Within DFT-PBE, δ-tantalum(III) nitride in Fm-3m is found to have a VRH Poisson's ratio of 0.341, a polycrystalline P-wave velocity of 5.719 km/s, a S-wave velocity of the polycrystalline material of 2.808 km/s and a Debye characteristic temperature from elastic data of 425.0 K.
Within AM05, titanium orthosilicate in F-43m is found to have a VRH Poisson's ratio of 0.396, a polycrystalline P-wave velocity of 8.921 km/s, a S-wave velocity of the polycrystalline material of 3.700 km/s and a Debye characteristic temperature from elastic data of 453.9 K.
zinc monoxide in Fm-3m (cell parameters taken from NiO) was studied in DFT (LDA), where its VRH Poisson's ratio equals 0.365, its polycrystalline P-wave velocity equals 7.840 km/s, its S-wave velocity of the polycrystalline material equals 3.611 km/s and its Debye characteristic temperature from elastic data equals 598.3 K. In the lab, unstrained ZnO (P63mc) shows a longitudinal speed of sound of 6.37 km/s (303 K), a transverse speed of sound of 2.86 km/s (298 K) and a Debye temperature of 414 K (calorimetric, T→0 limit from published cryogenic heat capacities). In the lab, unstrained ZnO (hexagonal, P63mc) shows a Poisson's ratio of 0.358 (polycrystal, 293 K).
cubic perovskite cesium calcium tribromide was studied in revTPSS, where its VRH Poisson's ratio equals 0.259, its polycrystalline P-wave velocity equals 3.119 km/s, its S-wave velocity of the polycrystalline material equals 1.780 km/s and its Debye characteristic temperature from elastic data equals 175.6 K.
zinc-blende gallium monophosphide was studied in PBE+D3(BJ), where its VRH Poisson's ratio equals 0.256, its empirically estimated Vickers hardness equals 7.592 GPa, its polycrystalline P-wave velocity equals 6.151 km/s, its S-wave velocity of the polycrystalline material equals 3.525 km/s and its Debye characteristic temperature from elastic data equals 424.9 K. When it is measured, the Poisson's ratio is 0.31 (single crystal), the Knoop hardness is 950 kgf/mm² (zinc-blende), the longitudinal speed of sound is 6.32 km/s (298 K), the transverse speed of sound is 3.75 km/s and the Debye temperature is 446 K (300 K).
Li6MnCl8 in Fm-3m was studied in DFT (r2SCAN), where its VRH Poisson's ratio equals 0.232, its polycrystalline P-wave velocity equals 5.030 km/s, its S-wave velocity of the polycrystalline material equals 2.971 km/s and its Debye characteristic temperature from elastic data equals 372.2 K.
scandium(III) nitride in Fm-3m (cell parameters taken from NbN) was studied in DFT-PBEsol, where its VRH Poisson's ratio equals 0.215, its polycrystalline P-wave velocity equals 10.70 km/s, its S-wave velocity of the polycrystalline material equals 6.443 km/s and its Debye characteristic temperature from elastic data equals 969.1 K. As measured, unstrained ScN (Fm-3m) has a Debye temperature of 721 K.
Within DFT-PBEsol, Tl2Te5 in I4/m (remark: doubtful) is found to have a VRH Poisson's ratio of 0.258, a S-wave velocity of the polycrystalline material of 1.214 km/s and a Debye characteristic temperature from elastic data of 124.6 K.
Within DFT-PBEsol, Ba2OsGaO6 in Fm-3m (remark: not the ground state) is found to have a VRH Poisson's ratio of 0.281, a polycrystalline P-wave velocity of 5.874 km/s, a S-wave velocity of the polycrystalline material of 3.240 km/s and a Debye characteristic temperature from elastic data of 461.8 K.
SnSiO4 in F-43m was studied in PBEsol+U, where its VRH Poisson's ratio equals 0.406, its polycrystalline P-wave velocity equals 7.318 km/s, its S-wave velocity of the polycrystalline material equals 2.917 km/s and its Debye characteristic temperature from elastic data equals 349.2 K.
Within DFT-PBE, Ta3MoC4 in Pm-3m is found to have a VRH Poisson's ratio of 0.231, a polycrystalline P-wave velocity of 6.889 km/s, a S-wave velocity of the polycrystalline material of 4.077 km/s and a Debye characteristic temperature from elastic data of 603.9 K.
half-Heusler YNiBi in F-43m was studied in DFT-PBE, where its VRH Poisson's ratio equals 0.246, its polycrystalline P-wave velocity equals 4.091 km/s, its S-wave velocity of the polycrystalline material equals 2.374 km/s and its Debye characteristic temperature from elastic data equals 276.6 K.